Calculated properties

* Nb3Rh [Pm-3n], -1% uniaxial strain along [110]: PET-OMat-S (machine-learned potential) lowest optical phonon frequency at Γ (imaginary shown as negative) 116.8 1/cm
* NiB [Cmcm]: AM05 average volume per atom 7.8 A^3/atom; vs observed: volume = 8.02 Å³/atom (diffraction)